Calculated properties

When MgY3Al2 in P4/mmm is calculated with DFT (LDA) (remark: doubtful: it includes the strain energy of another functional's geometry), the formation enthalpy is -0.34 eV per atom.

When MnNbCo4 in F-43m (1/1 SL) is calculated with DFT-PBEsol, the formation enthalpy is -0.11 eV per atom.

We ran PET-OMat-S (machine-learned potential) on Ir4SiGe in Pmc21 (1/1 SL) and found that its θ_D from the mean sound velocity is 322.4 K.

We ran SevenNet-l3i5 (machine-learned potential) on Ca2Mn2SbAsH2 in P4mm (1/1 SL) (remark: not the ground state; doubtful: it relaxed to a cell whose proportions differ from the given one's by over 8%) and found that its maximum zone-centre phonon frequency ω_max of the modelled cell is 696.1 cm^-1.

When MoW3 in Immm is calculated with RPA@r2SCAN, the formation enthalpy is 0.01 eV per atom.

When Pt2Si in I4/mmm is calculated with RPA@r2SCAN, the formation enthalpy is -0.66 eV per atom. When Pt2Si (I4/mmm) is measured, the formation enthalpy is -190 kJ/mol (298.15 K, calorimetry).

When MgAl2Se2S2 in P-4 (2 + 2 superlattice) is calculated with PET-OMAD-S (machine-learned potential), the bulk elastic modulus is 37 GPa.

We ran DFT (r2SCAN) on HfNbMn2 in P4/mmm and found that its magnetic moment per atom is 0.13 μB per atom.

When Ir3Ge2 in P-3m1 is calculated with DFT (r2SCAN), the mean atomic volume is 15.4 Å³ per atom.

When Mo2C in P-3m1 is calculated with MACE-MPA-0 (machine-learned potential), the bulk elastic modulus is 275 GPa. Measurements on Mo2C (phase not stated) find a bulk modulus of 307 GPa.

When Ni2C in P63/mmc is calculated with DFT (r2SCAN), the mean atomic volume is 9.1 Å³ per atom.

We ran vdW-DF2 on Ba2Cu2BiAs in P-6m2 (1/1 SL) (remark: doubtful: it includes the strain energy of another functional's geometry) and found that its formation enthalpy is -0.69 eV per atom.

We ran DFT-PBEsol on Co4Fe2AlGa in P4/mmm (1/1 SL) and found that its mean atomic volume is 11.1 Å³ per atom.

When YLu in P-3m1 (4/4 SL) is calculated with DFT-PBEsol, the near-Fermi-level density of states (DOS, window half-width ≈ 0.4 eV) is 1.558 states/eV per atom.

We ran hybrid DFT (HSE06) on TaNbPd2 in Pmma (1/1 SL) and found that its near-Fermi-level density of states (DOS, window half-width ≈ 0.4 eV) is 0.500 states/eV per atom.

When Na2TiCrSe4 in P2/m is calculated with DFT (r2SCAN), the mean atomic volume is 21.1 Å³ per atom.

When VMoB3 in C2/m (2/2 SL) is calculated with DFT-PBEsol, the formation enthalpy is -0.66 eV per atom.

When LaNiSiN in P4/nmm is calculated with DFT (r2SCAN), the mean atomic volume is 15.2 Å³ per atom.

We ran SevenNet-l3i5 (machine-learned potential) on MoWN2 in P-6m2 (3/3 SL) and found that its mean atomic volume is 10.4 Å³ per atom.

We ran DFT-PBEsol on V4C2SnGe in P-3m1 (2/2 SL) and found that its near-Fermi-level density of states (DOS, window half-width ≈ 0.4 eV) is 0.717 states/eV per atom, its Hill-averaged shear modulus G_H is 100.2 GPa, its Young's modulus (Voigt–Reuss–Hill average) is 254.0 GPa, its VRH Poisson's ratio is 0.268, its v_L (polycrystal) is 6.690 km s⁻¹ and its transverse sound velocity v_t of the polycrystalline aggregate is 3.767 km s⁻¹.

We ran rev-vdW-DF2 on ZrTiSe4 in P2/m and found that its formation enthalpy is -1.24 eV per atom.

When KBaSb in P63/mmc is calculated with DFT-PBEsol (remark: doubtful: the gap is so narrow that the bands may be inverted), the average electron effective mass is 0.27 m0.

When Ca2Ir2In in Immm is calculated with vdW-DF-C09 (remark: doubtful: it includes the strain energy of another functional's geometry), the formation enthalpy is -0.45 eV per atom.

When LaCeCu2Si2 in P-3m1 (1/1 SL) is calculated with DFT (r2SCAN), the near-Fermi-level density of states (DOS, window half-width ≈ 0.4 eV) is 1.476 states/eV per atom, the spin polarization near the Fermi level is 53.90 % and the largest local spin magnetic moment μ_spin is 0.460 μ_B.

We ran HSE06@PBE on a two-dimensional crystal of In2SeS (bilayer, one layer rotated by 180°, S directly above Se) (remark: doubtful) and found that its ionization energy is 6.13 eV.

We ran DFT-PBEsol on Rb2AlGaS4 in C2 (1/1 SL) and found that its average electron effective mass is 0.39 m0.

When Pd2CuNiIn4Bi2 in P3m1 (1/1 SL) is calculated with DFT (r2SCAN), the mean atomic volume is 21.1 Å³ per atom.

When ZrTiSi in Pma2 (2/2 SL) is calculated with PET-MAD-S 1.6 (machine-learned potential), the Hill-averaged shear modulus G_H is 48.94 GPa, the Young's modulus (Voigt–Reuss–Hill average) is 128.7 GPa, the VRH Poisson's ratio is 0.315, the v_L (polycrystal) is 5.912 km s⁻¹, the transverse sound velocity v_t of the polycrystalline aggregate is 3.071 km s⁻¹ and the θ_D from the mean sound velocity is 391.6 K.

When MgGeAs2 in I-42d is calculated with DFT (LDA), the hole eff. mass (directional harmonic avg.) is 0.107 m0.

We ran DFT-PBEsol on Ta6RhSb in P-4m2 (2/2 SL) and found that its formation enthalpy is -0.20 eV per atom.

We ran DFT (LDA) on TiSnSe2S2 in P2/m (2 + 2 superlattice) and found that its near-Fermi-level density of states (DOS, window half-width ≈ 0.4 eV) is 0.298 states/eV per atom.

We ran r2SCAN-L on Cr8InGa in P4/n (2/2 SL) and found that its mean atomic volume is 12.4 Å³ per atom.